First-principles data

With GGA-PBE, we obtain for MgCdZn2S4 [P3m1] (-1% uniaxial strain along [0001]) a lattice parameter a of 3.985 Å, a unit-cell parameter c of 12.93 Å, a theoretical density of 3.695 g/cm^3, an avg. NN distance r_NN of 2.393 Å, a shortest Mg–neighbor distance in the first coordination shell of 2.439 Å and a longest center-to-vertex distance in the Mg coordination polyhedron of 2.457 Å. With GGA-PBEsol, we obtain for Ti2Co2NiSi4 [P3m1] (+1.5% biaxial strain in the (11-20) plane) a lattice parameter a of 3.772 Å, a unit-cell parameter c of 10.29 Å, a theoretical density of 5.115 g/cm^3, an avg. NN distance r_NN of 2.337 Å, a shortest Ni–neighbor distance in the first coordination shell of 2.329 Å and a longest center-to-vertex distance in the Ni coordination polyhedron of 2.533 Å. Calculations on rock-salt sodium bromide (at 3 GPa) with r²SCAN yield a lattice parameter a of 5.729 Å, a theoretical density of 3.635 g/cm^3, an avg. NN distance r_NN of 2.864 Å, a shortest Br–neighbor distance in the first coordination shell of 2.864 Å, a longest center-to-vertex distance in the Br coordination polyhedron of 2.864 Å and a volumetric change of -9.924 %. In experiments on NaBr (Fm-3m) at ambient pressure, a = 5.97 Å. In experiments on NaBr (cubic, Fm-3m) at ambient pressure, the density is 3.21 g/cm³ (293 K). With GGA-PBE, we obtain for trigonal MnVP₂ [P-3m1, trigonal] a lattice parameter a of 3.191 Å, a unit-cell parameter c of 5.906 Å, a theoretical density of 5.352 g/cm^3 and an avg. NN distance r_NN of 2.342 Å. With GGA-PBE, we obtain for monoclinic Ni₃Sn₄ [C2/m, monoclinic] (+0.5% biaxial strain in the (001) plane) a lattice parameter a of 12.37 Å, a unit-cell parameter b of 4.122 Å, a unit-cell parameter c of 5.249 Å, a theoretical density of 8.368 g/cm^3, an avg. NN distance r_NN of 2.614 Å and a shortest Sn–neighbor distance in the first coordination shell of 2.562 Å. Experiment gives Ni3Sn4 (C2/m) a = 12.214, b = 4.06, c = 5.219 Å (diffraction, on the paper's own axes). Experiment gives unstrained Ni3Sn4 (C2/m) a density of 8.65 g/cm³ (298 K). With GGA-PBE, we obtain for tetragonal VRuNiSi [I-4m2, tetragonal] (at 16 GPa) a lattice parameter a of 4.163 Å, a unit-cell parameter c of 5.436 Å, a theoretical density of 8.419 g/cm^3, an avg. NN distance r_NN of 2.486 Å and a ⟨d⟩ from the Ru site to its 14 NNs of 2.650 Å. With GGA-PBEsol, we obtain for monoclinic Hf₂CuAl₃ [Cm, monoclinic] (-3% biaxial strain in the (001) plane) a lattice parameter a of 9.416 Å, a unit-cell parameter b of 4.161 Å, a unit-cell parameter c of 6.270 Å, a theoretical density of 8.660 g/cm^3, an avg. NN distance r_NN of 2.542 Å and a shortest Al–neighbor distance in the first coordination shell of 2.376 Å. Calculations on Ba2V3O9 [P21] with PBE+U yield a lattice parameter a of 8.639 Å, a unit-cell parameter b of 5.913 Å, a unit-cell parameter c of 9.485 Å and a cell angle beta (conventional cell) of 114.7 degrees. Measurements on it find a = 8.117, b = 5.97, c = 9.29 Å (single crystal, single-crystal diffraction, on the paper's own axes). With PBE+U, we obtain for CaVFeO4 [Pnma] a lattice parameter a of 9.303 Å, a unit-cell parameter b of 3.064 Å and a unit-cell parameter c of 10.83 Å. Calculations on LaYSc2O6 [P-3m1] (+1.5% biaxial strain in the (0001) plane) with LDA yield a lattice parameter a of 3.666 Å, a unit-cell parameter c of 11.85 Å, a theoretical density of 4.982 g/cm^3, an avg. NN distance r_NN of 2.080 Å, a shortest O–neighbor distance in the first coordination shell of 1.970 Å and a longest center-to-vertex distance in the O coordination polyhedron of 2.117 Å. With GGA-PBEsol, we obtain for rutile-type ruthenia (+1.2% biaxial strain in the (001) plane) a lattice parameter a of 4.522 Å, a unit-cell parameter c of 3.065 Å, a theoretical density of 7.052 g/cm^3, an avg. NN distance r_NN of 1.949 Å, a shortest Ru–neighbor distance in the first coordination shell of 1.949 Å and a longest center-to-vertex distance in the Ru coordination polyhedron of 1.976 Å. Experimentally, unstrained RuO2 (P42/mnm) has a density of 7.05 g/cm³. Experimentally, unstrained RuO2 (tetragonal, P42/mnm) has a = 4.51, c = 3.11 Å. Calculations on tetragonal lead(II) zirconate (PbZrO₃) [P4mm, tetragonal] (+1% biaxial strain in the (001) plane) with GGA-PBEsol yield a lattice parameter a of 4.159 Å, a unit-cell parameter c of 4.213 Å, a theoretical density of 7.895 g/cm^3, an avg. NN distance r_NN of 2.143 Å, a shortest Zr–neighbor distance in the first coordination shell of 1.979 Å and a longest center-to-vertex distance in the Zr coordination polyhedron of 2.234 Å. In experiments on unstrained PbZrO3 (Pbam), the density is 8.3 g/cm³. Calculations on beta-iron tetraphosphide with GGA-PBEsol yield a lattice parameter a of 5.013 Å, a unit-cell parameter b of 10.31 Å, a unit-cell parameter c of 10.98 Å, a theoretical density of 4.207 g/cm^3, an avg. NN distance r_NN of 2.187 Å and a cell angle beta (conventional cell) of 90.93 degrees. In the lab, it shows a = 5.054, b = 10.407, c = 11.069 Å (crystal structure determination, on the paper's own axes). In the lab, FeP4 (monoclinic, P21/c) shows a density of 4.133 g/cm³. Calculations on Ti2CO2 [I-4m2] with GGA-PBE yield a lattice parameter a of 3.275 Å, a unit-cell parameter c of 13.30 Å, a theoretical density of 3.253 g/cm^3, an avg. NN distance r_NN of 1.885 Å, a shortest O–neighbor distance in the first coordination shell of 1.844 Å and a longest center-to-vertex distance in the O coordination polyhedron of 1.844 Å. Calculations on rhombohedral ordered Hg₀.₅Zn₀.₅Te [R3m, rhombohedral] (+2.4% biaxial strain in the (0001) plane) with GGA-PBEsol yield a lattice parameter a of 4.554 Å, a unit-cell parameter c of 21.47 Å, a theoretical density of 6.731 g/cm^3, an avg. NN distance r_NN of 2.699 Å, a shortest Te–neighbor distance in the first coordination shell of 2.629 Å and a longest center-to-vertex distance in the Te coordination polyhedron of 2.811 Å. With GGA-PBE, we obtain for monoclinic Ge₅Si₉ [Cm, monoclinic] a lattice parameter a of 13.06 Å, a unit-cell parameter b of 3.945 Å, a unit-cell parameter c of 11.81 Å, a theoretical density of 3.379 g/cm^3, an avg. NN distance r_NN of 2.394 Å and a cell angle beta (conventional cell) of 95.73 degrees.